We ran GGA-PBEsol on double perovskite cesium sodium iron chloride (space group Fm-3m, no. 225) (remark: without LO-TO splitting) and found that its highest zone-center phonon frequency is 284 cm-1. Experimentally, it has a highest zone-centre phonon of 299.7 cm⁻¹ (single crystal, 110 K, polarised Raman scattering).
When lithium metagermanate (space group Cmc2_1, no. 36) is calculated with B3LYP (remark: without LO-TO splitting), the highest zone-center phonon frequency is 797 cm-1.
We ran PET-OMAD, harmonic, on a structure that the potential relaxed and DFT didn't on orthorhombic tungsten ditelluride (remark: without LO-TO splitting) and found that its highest zone-center phonon frequency is 231 cm-1.
When sodium nitrite (space group Imm2, no. 44) is calculated with PET-OMAD, harmonic, on a structure that the potential relaxed and DFT didn't (remark: without LO-TO splitting), the highest zone-center phonon frequency is 1344 cm-1. Measurements on it find a highest zone-centre phonon of 1327 cm⁻¹ (powder, Raman).